MoCl$_6$ [No. 148], at 8 GPa
functional: SCAN
theoretical minimum direct band gap: 0.815 eV

ZrO$_2$ [No. 29], +2.4% shear strain between [001] and [010]
functional: ωB97X
theoretical minimum direct band gap: 10.89 eV
measured: unstrained ZrO2 (monoclinic, P21/c): smallest direct gap 5.3 eV (electron energy loss spectroscopy)

CuInTe$_2$ [No. 122]
functional: TASK
theoretical minimum direct band gap: 0.784 eV
measured: band gap 0.95 eV (chalcopyrite, 298 K)

InGaS$_2$Se [No. 8], +2.25% biaxial strain in the (001) plane
functional: DD-RSH-CAM
theoretical minimum direct band gap: 1.925 eV